DFT results

| compound | symmetry | system | functional | remark | result | measured |
|---|---|---|---|---|---|---|
| Ga4Se3S | P-6m2 | - | PET-MAD-S 1.6+D3(BJ) (machine-learned potential) | - | shear modulus (Hill average) 21.28 GPa; Young's modulus (Hill average) 53.29 GPa; highest zone-centre vibration of the computed cell 339.6 cm⁻¹; energy relative to the P3m1 order with 17% unlike pairs -0.250 meV/atom | - |
| beta-Si3N4 | P6_3/m | started as P63 | MACE-MPA-0 (machine-learned potential) | - | shear modulus (Hill average) 127.0 GPa; Young's modulus (Hill average) 323.8 GPa; elastic constant C11 413.9 GPa; elastic constant C12 173.7 GPa; elastic constant C13 118.8 GPa; elastic constant C33 501.9 GPa | shear modulus 123 GPa (β), Young's modulus 304 GPa (β, ceramic, sintered), C11 433 GPa (single crystal, Brillouin scattering), C12 195 GPa (single crystal, Brillouin scattering), C13 127 GPa (single crystal, Brillouin scattering), C33 574 GPa (single crystal, Brillouin scattering) |
| SnSi2CGe2 | P3m1 | - | GGA-PBEsol | - | shear modulus (Hill average) 57.53 GPa; Young's modulus (Hill average) 142.2 GPa; elastic constant C11 172.6 GPa; elastic constant C12 53.45 GPa; elastic constant C13 37.91 GPa; elastic constant C33 203.5 GPa | - |
| Cu3MgO4 | Pm | - | PET-OMat-S (machine-learned potential) | - | shear modulus (Hill average) 22.06 GPa; Young's modulus (Hill average) 61.15 GPa; Poisson's ratio (Hill average) 0.386; longitudinal speed of sound in a polycrystal 4.898 km/s; transverse speed of sound in a polycrystal 2.110 km/s; elastic Debye temperature 312.8 K | - |
| Ni | Fm-3m | - | EAM (force field) | - | shear modulus (Hill average) 79.88 GPa; Young's modulus (Hill average) 208.9 GPa; elastic constant C11 233.4 GPa; elastic constant C12 154.7 GPa; elastic constant C44 127.9 GPa; Poisson's ratio (Hill average) 0.308 | shear modulus 76 GPa (electroformed), Young's modulus 200 GPa (fcc, 298 K), C11 246.5 GPa (single crystal, 293 K, adiabatic), C12 154.9 GPa (fcc, 298 K), C44 124.7 GPa (single crystal, 293 K, adiabatic), Poisson's ratio 0.306 (293 K) |
| Cd6S3SeTe2 | P3m1 | - | GGA-PBEsol | doubtful | shear modulus (Hill average) 12.13 GPa; Young's modulus (Hill average) 33.73 GPa; elastic constant C11 65.82 GPa; elastic constant C12 47.62 GPa; elastic constant C13 37.49 GPa; elastic constant C33 81.68 GPa | - |
| HfSiC2 | P6_3mc | - | MACE-MPA-0 (machine-learned potential) | doubtful: it relaxed to a cell whose proportions differ from the given one's by over 8% | shear modulus (Hill average) 49.77 GPa; Young's modulus (Hill average) 134.8 GPa; elastic constant C11 250.6 GPa; elastic constant C12 161.1 GPa; elastic constant C13 95.87 GPa; elastic constant C33 207.8 GPa | - |
| BaCaZr2O6 | Pmm2 | - | rigid-ion Morse (force field) | - | shear modulus (Hill average) 93.43 GPa; Young's modulus (Hill average) 237.0 GPa; Poisson's ratio (Hill average) 0.268; longitudinal speed of sound in a polycrystal 7.510 km/s; transverse speed of sound in a polycrystal 4.226 km/s; elastic Debye temperature 574.5 K | - |
| AlGaIn2O6 | P-6m2 | - | GGA-PBE | - | shear modulus (Hill average) 79.70 GPa; Young's modulus (Hill average) 207.6 GPa; elastic constant C11 269.4 GPa; elastic constant C12 137.0 GPa; elastic constant C13 122.7 GPa | - |
| wurtzite SiGe | P63mc | - | PET-OMat-S (machine-learned potential) | - | shear modulus (Hill average) 51.93 GPa; Young's modulus (Hill average) 125.4 GPa; energy relative to the Imm2 structure 16.38 meV/atom | - |
| K2TaBiO6 | P4/mmm | - | GGA-PBE | - | shear modulus (Hill average) 90.83 GPa; Young's modulus (Hill average) 215.1 GPa; elastic constant C11 301.6 GPa; elastic constant C12 37.14 GPa; elastic constant C13 23.34 GPa; elastic constant C33 254.2 GPa | - |
| InGaAlAs3 | P3m1 | - | GGA-PBEsol | - | shear modulus (Hill average) 35.01 GPa; Young's modulus (Hill average) 88.97 GPa; elastic constant C11 116.1 GPa; elastic constant C12 40.13 GPa; elastic constant C13 34.90 GPa | - |
| NiCo2Fe3 | P4/mmm | - | PET-OMat-S (machine-learned potential) | - | shear modulus (Hill average) 36.17 GPa; Young's modulus (Hill average) 101.0 GPa; elastic constant C11 171.7 GPa; elastic constant C12 170.9 GPa; elastic constant C13 150.6 GPa; elastic constant C33 184.4 GPa | - |
| HfNiO3 | R-3 | - | PET-OMat-S (machine-learned potential) | - | shear modulus (Hill average) 75.33 GPa; Young's modulus (Hill average) 195.8 GPa; elastic constant C11 293.5 GPa; elastic constant C12 153.9 GPa; elastic constant C13 93.15 GPa; elastic constant C33 227.2 GPa | - |
| Ga3P2Sb | P3m1 | on the lattice of Ga3As2Sb | GGA-PBEsol | - | shear modulus (Hill average) 35.80 GPa; Young's modulus (Hill average) 85.57 GPa; elastic constant C11 95.43 GPa; elastic constant C12 25.92 GPa; elastic constant C13 16.55 GPa; elastic constant C33 112.2 GPa | - |
| HfGeSi2O8 | C2/m | - | PET-MAD-S 1.6 (machine-learned potential) | - | shear modulus (Hill average) 158.5 GPa; Young's modulus (Hill average) 396.3 GPa | - |
| wurtzite InN | - | - | GFN1-xTB (tight binding) | - | shear modulus (Hill average) 28.52 GPa; Young's modulus (Hill average) 76.13 GPa; elastic constant C11 118.5 GPa; elastic constant C12 56.90 GPa; elastic constant C13 52.31 GPa; elastic constant C33 130.5 GPa | C12 104 GPa (298 K); InN (P63mc): C11 225 GPa (film, grazing-incidence inelastic x-ray scattering), C13 108 GPa (film, grazing-incidence inelastic x-ray scattering), C33 265 GPa (film, grazing-incidence inelastic x-ray scattering) |
| PbGeSi14 | P-42m | - | GFN1-xTB (tight binding) | - | shear modulus (Hill average) 37.25 GPa; Young's modulus (Hill average) 96.18 GPa; elastic constant C11 113.4 GPa; elastic constant C12 58.77 GPa; elastic constant C13 57.59 GPa; elastic constant C33 116.0 GPa | - |
| Ga3AlSc2N6 | P2/m | - | GGA-PBEsol | - | shear modulus (Hill average) 133.3 GPa; Young's modulus (Hill average) 333.4 GPa; Poisson's ratio (Hill average) 0.250; longitudinal speed of sound in a polycrystal 8.359 km/s; transverse speed of sound in a polycrystal 4.824 km/s | - |
| GaAlP2 | P3m1 | on the lattice of GaAlAs2 | GGA-PBE | - | shear modulus (Hill average) 42.45 GPa; Young's modulus (Hill average) 95.55 GPa; elastic constant C11 103.6 GPa; elastic constant C12 16.69 GPa; elastic constant C13 7.08 GPa | - |
| VMo2N3 | Pmn2_1 | - | PET-OMat-S (machine-learned potential) | - | shear modulus (Hill average) 182.1 GPa; Young's modulus (Hill average) 467.2 GPa | - |
| In2TaSc | Cmmm | - | PET-OMat-S (machine-learned potential) | - | shear modulus (Hill average) 45.20 GPa; Young's modulus (Hill average) 117.3 GPa; highest zone-centre vibration of the computed cell 248.0 cm⁻¹; Poisson's ratio (Hill average) 0.298; longitudinal speed of sound in a polycrystal 4.160 km/s; transverse speed of sound in a polycrystal 2.232 km/s | - |
| Ga2YN3 | Immm | - | PET-OMAD-S (machine-learned potential) | - | shear modulus (Hill average) 81.41 GPa; Young's modulus (Hill average) 213.8 GPa; Poisson's ratio (Hill average) 0.313; longitudinal speed of sound in a polycrystal 6.687 km/s; transverse speed of sound in a polycrystal 3.488 km/s; elastic Debye temperature 519.6 K | - |
| Ni2NF | P-4m2 | - | PET-MAD-S 1.6 (machine-learned potential) | - | shear modulus (Hill average) 46.73 GPa; Young's modulus (Hill average) 127.2 GPa; elastic constant C11 225.4 GPa; elastic constant C12 61.34 GPa; elastic constant C13 130.2 GPa; elastic constant C33 369.7 GPa | - |